Compound, Symmetry, System, measured, Functional, Remark, Result
orthorhombic ZrHf3O8, Pmm2, "substitutional In on the Hf site (site 1 of 2), sublattice concentration 1/6", -, PBEsol, -, a-axis lattice constant 3.597 Å; b 7.217 Å; c-axis length 5.153 Å; average of the 4 shortest interatomic distances from the doping site 2.098 Å; change in average atomic volume 1.447 %
orthorhombic InScYN3, Imm2, -, -, r2SCAN+D3(BJ)-ATM, doubtful, hole effective mass (harmonic mean over directions) 0.636 mₑ
fcc Pt, -, -, "plasma energy = 5.15 eV (fcc, optical)", optB88-vdW, -, N(E) within ~0.4 eV of E_F 1.570 states/eV per atom; orientationally averaged unscreened plasma frequency 8.359 eV; orientation-averaged ρλ product 3.648 10⁻¹⁶ Ω m²
tetragonal Ti4PbCaBa2O12, I4/mmm, -, -, PBEsol, doubtful, CBM effective mass 0.58 mₑ
TlBiSe2, R-3m, "Hg substituting for Tl, under +2% of biaxial strain in the (0001) plane (on the ordered crystal's own axes), 1 in 7", -, PBEsol, -, calculated HOMO-LUMO gap 0.000 eV
α-SnO, -, "freestanding sheet, 4-layer-thick film", "SnO (P4/nmm): electron affinity = 3.8 eV (printed film about 4 nm thick, UPS)", PBE+D3(BJ), -, electron affinity 3.9 eV
orthorhombic AlB2N3, Cmc2_1, "neutral native N interstitial, simulation box of 48 atoms", -, PBE+D3(BJ), -, M_tot per cell 1 μB; max. atomic spin moment m_s 0.699 μB
monoclinic PtZr3S4Te4, Pm, "substitutional As on the S site (site 1 of 4), sublattice concentration 1/8", -, MACE-MPA-0 (machine-learned potential), doubtful: it includes the strain energy of another functional's geometry, substitution energy E_sub 1.4 eV
orthorhombic GeS, Pnma, "sheet, 1 layer", "GeS (Pnma): band gap = 1.6 eV (nanostructure, 60 layers, absorption edge)", HSE03, -, calculated bandgap 2.2 eV
B2 MnNi, -, "(110) face, 6.1 Å thick", -, PBEsol, -, surface energy σ 2.0 J m⁻²
cubic PtBaSi, P2_13, "(001) face, 13.3 Å thick", -, PBEsol, -, surface energy σ 1.1 J m⁻²
monoclinic Si4C3Ge, Cm, -, -, PBE+D3, -, calculated bandgap 0.0 eV
TaNbP2, Imm2, -, -, PBE, -, Hill-averaged shear modulus G_H 113.3 GPa; Hill-averaged Young's modulus 285.4 GPa; Poisson's ratio (Voigt–Reuss–Hill average) 0.259; polycrystalline longitudinal elastic wave velocity v_l 6.310 km/s; aggregate shear-wave velocity V_S 3.599 km/s; θ_D from the mean sound velocity 473.2 K
tetragonal Co2NiS4, I4_1/amd, "substitutional Pd on the Co site, sublattice concentration 1/8", -, PBE, -, N(E) within ~0.4 eV of E_F 0.516 states/eV per atom
orthorhombic CdSbS2Cl, Pnma, -, "a = 9.585, c = 12.443 Å (293.15 K, X-ray diffraction, on the paper's own axes)", PBE, -, a-axis lattice constant 9.682 Å; b 3.958 Å; c-axis length 12.82 Å
orthorhombic GaNi2As, Pmn2_1, "(100) face, 6.9 Å thick", -, PBEsol, doubtful: it includes the strain energy of another functional's geometry, surface energy σ 1.5 J m⁻²
TiMo6, C2/m, -, -, r²SCAN, -, cell volume per atom 16 Å3/atom
chalcopyrite InAgSe2, -, "(110) face, 13.1 Å thick", -, optB86b-vdW, doubtful: it includes the strain energy of another functional's geometry, surface energy σ 0.4 J m⁻²
monoclinic AlGaIn2Sb4, Cm, "(010) face, 4.5 Å thick", -, PBE, -, surface energy σ 0.3 J m⁻²
monoclinic AlGaPAs, Cm, -, -, HSE06@PBE, -, calculated bandgap 2.0 eV
triclinic CdPb3SeSTe2, P1, -, -, r²SCAN, -, formation energy from the elements -0.6 eV per atom
LaFe2P2, I4/mmm, "(101) surface, 10.7 Å film", -, PBEsol, doubtful, N(E) within ~0.2 eV of E_F 0.934 states/eV per atom
cubic SrB6, Pm-3m, "(110) face, 11.9 Å thick", SrB6 (Pm-3m): work function = 2.67 eV (thermionic emission), PBE+D3(BJ), -, work function Φ 4.8 eV
tetragonal AlAgTe2, I-42d, -, "a = 6.309, c = 11.85 Å (chalcopyrite, 298 K)", LDA, -, a-axis lattice constant 6.206 Å; c-axis length 12.03 Å; ρ 5.591 g/cc; average nearest-neighbor distance 2.636 Å; shortest interatomic distance 2.611 Å